[vdW-DF-cx] In2SeS in #187, biaxial ε∥ = +3%, (0001) plane: volume = 29 Å3/atom
[SevenNet-l3i5 (machine-learned potential)] Hg2SeS in P-4m2, -3.6% biaxial strain in the (100) plane: volume = 28 Å3/atom
[HSE06@PBE] Mg3Zn5S8 in #6, biaxial ε∥ = +1%, (100) plane: theoretical energy gap = 3.4 eV
[PBEsol] CoNiSi4 in #123, (001) biaxial strain, ε∥ = -4.5%, ε⊥ = 0 (remark: without LO-TO splitting): highest optical phonon frequency at Γ = 486 1/cm
[PET-MAD-S 1.6 (machine-learned potential)] TiTaAl2 in #156: lowest optical-branch frequency at the BZ center (negative for an imaginary mode) = 17.51 1/cm
[PBE] In3GaO6 in #146, biaxial ε∥ = -3%, (0001) plane: strain perpendicular to the (0001) plane = 2.912 %
[PET-OMat-S (machine-learned potential)] Pt6GeSi2 in #174, biaxial ε∥ = +3%, (0001) plane: volume = 15 Å3/atom
[PBEsol] α-Si3N4, uniaxial [1-100] strain of +0.5% (remark: doubtful): hole effective mass mh* harmonically averaged over directions = 1.357 m₀
[PBE+U] GdLaCo10 in Pmmm: volume = 14 Å3/atom
[PBE+U] Eu2LaPd4Zn4 in Immm: ΔHf = -0.6 eV per atom
[revTPSS] Cd5Se2Te3 in #8: theoretical minimum vertical band gap = 0.607 eV
[PBEsol] Fe3NiO4 in #47, (001) biaxial strain, ε∥ = +2%, ε⊥ = 0: avg. NN distance rNN = 2.133 angstrom, minimum distance from O to its nearest neighbors = 2.122 angstrom, maximum first-shell bond length around oxygen = 2.157 angstrom
[B3LYP] ZrSi5N8 in #82: theoretical energy gap = 5.2 eV
[PBEsol] HfTiO4 in #5, biaxial ε∥ = +1%, (001) plane: strain energy = 1.640 meV/atom, mean in-plane stress (negative in compression) = 2.192 GPa
[PBEsol] Ti2NbVN4 in R3m, -3% biaxial strain in the (10-10) plane: volume = 9 Å3/atom
[PET-MAD-S 1.6 (machine-learned potential)] orthorhombic LaInO3 in #62, biaxial ε∥ = -1%, (001) plane: volume = 14 Å3/atom [experiment: unstrained LaInO3 (Pnma): volume 13.97 Å³/atom (295 K, diffraction)]